Simulation summary

With PBE+U, we obtain for PbVB₃O₇ (Cmme, orthorhombic) a largest on-site spin moment of 1.910 Bohr magnetons.
Calculations on CuRh2O4 (Fd-3m) (-1.5% uniaxial strain along [110]) with AM05 yield a largest on-site spin moment of 0.140 Bohr magnetons. In experiments on CuRh2O4 (I41/amd), the ordered moment is 0.56 μB (for Cu, reduced by quantum fluctuations, at 4 K, by neutron diffraction, on a powder).
With r2SCAN, we obtain for Pb5HfMn4O15 (Cmm2) a largest on-site spin moment of 3.050 Bohr magnetons.
Calculations on Sr₂FePtO₆ (P4/mmm, tetragonal) with HSEsol yield a largest on-site spin moment of 3.792 Bohr magnetons.
With r2SCAN, we obtain for elpasolite K₂LiFeF₆ a largest on-site spin moment of 4.280 Bohr magnetons.
With PBE, we obtain for LaBi₂FeO₆ (R3, rhombohedral) a largest on-site spin moment of 3.937 Bohr magnetons.
Calculations on CaMnF₄ (I4/mcm, tetragonal) ((001) plane strained biaxially by +2.4%) with PBEsol yield a largest on-site spin moment of 4.547 Bohr magnetons.
With PBE, we obtain for ZnMn₂O₄ (Imma, orthorhombic) (+1% biaxial (001) strain at constant perpendicular cell length) a largest on-site spin moment of 4.102 Bohr magnetons.
Calculations on EuBaHfTiO6 (F-43m) (on the lattice of EuSrHfTiO6) with LAK yield a largest on-site spin moment of 6.449 Bohr magnetons.
Calculations on Ni₃Ge₅As₆ (I-43m, cubic) with PBE yield a largest on-site spin moment of 0.000 Bohr magnetons.
Calculations on Cs2CdNiF6 (P4/mmm) with PBE+U yield a largest on-site spin moment of 1.840 Bohr magnetons.
With PBEsol, we obtain for RbFeF₄ (P4/mmm, tetragonal) ((001) plane strained biaxially by +1%) (remark: doubtful: the result may have an error that comes from the set-up or the analysis) a largest on-site spin moment of 3.748 Bohr magnetons.
Calculations on CrVO₄ (Imma, orthorhombic) with HSE06 yield a largest on-site spin moment of 2.891 Bohr magnetons. In experiments on CrVO4 (Cmcm), the ordered moment is 2.1 μB (for Cr, 4.2 K).
Calculations on CdCuO₂ (Pmc2₁, orthorhombic) with PBE yield a largest on-site spin moment of 0.661 Bohr magnetons.
Calculations on MgCdCo₄O₆ (P3m1, trigonal) (+2.25% biaxial (0001) strain at constant perpendicular cell length) with PBE yield a largest on-site spin moment of 2.559 Bohr magnetons, an energy relative to the unstrained structure of 9.614 meV per atom and an average in-plane normal stress (+ tensile, − compressive) of 5.372 GPa.
With HSE06, we obtain for CuIn2SnO6 (P-6m2) (on the lattice of CdIn2SnO6) a largest on-site spin moment of 0.836 Bohr magnetons.